Computed values

r2SCAN+rVV10 run on HCdOCl (space group P6_3mc), (11-20) facet, 7.3 Å film finished: calculated smallest direct gap = 3.567 eV
PBEsol+D3(BJ) run on LiBC5 (space group Amm2), (010) facet, 15.3 Å film (remark: doubtful: the gap is so narrow that the bands may be crossed or inverted) finished: calculated smallest direct gap = 0.853 eV
PBEsol run on Ge2SiN4 (space group P2_1/m), (010) facet, 7.6 Å film finished: calculated smallest direct gap = 0.814 eV
r2SCAN+D3(BJ) run on Sb2SeTe2 (space group R3m), sheet, 2 layers finished: calculated smallest direct gap = 0.502 eV; vs expt.: bulk Sb2SeTe2 (R-3m): band gap 0.34 eV (296 K, optical transmission)